Computed values

| compound | space group | experiment | theory | bulk modulus B [GPa] |
|---|---|---|---|---|
| Ta5Rh | P4/mmm | - | PBEsol | 225 |
| tetragonal ordered In0.25Ga0.75 | I4/mmm | - | PBEsol | 55 |
| monoclinic Sb2Te2Se | Cm | Sb2Te2Se (R-3m): bulk modulus 44 GPa (powder, high-pressure X-ray diffraction) | r2SCAN+D3(BJ) | 30 |
| Cd3Zn3S2TeSe3 | Pm | - | Stillinger-Weber (force field) | 65 |
| Ir2Co8NiPt | C2 | - | MACE-MPA-0 (machine-learned potential) | 220 |
| Ba2Au5As3 | P-4m2 | - | PET-OMat-S (machine-learned potential) | 63 |
| tetragonal LiCuAlGaSe4 | I-4 | - | PET-MAD-S 1.6 (machine-learned potential) | 52 |
| tetragonal YPd5Sn | P4/mmm | - | PET-OMAD-S (machine-learned potential) | 135 |
| orthorhombic Nb5Ru6Pd | Immm | - | PET-OMat-S (machine-learned potential) | 225 |
| MnFe3Ni6 | P21/m | - | MEAM (force field) | 176 |
| tetragonal ZnCdHg2Te4 | P-42m | - | MACE-MPA-0 (machine-learned potential) | 37 |
| Ba4La4SbAs3 | Amm2 | - | r2SCAN | 37 |
| orthorhombic HfGe6C7 | Imm2 | - | PET-OMAD-S (machine-learned potential) | 169 |
| Hf5ZrCO2 | Cm | - | PBEsol | 180 |
| InMnVF6 | P312 | - | PET-OMat-S (machine-learned potential) | 30 |
| trigonal WTiSiC3 | P3m1 | - | PET-OMat-S (machine-learned potential) | 191 |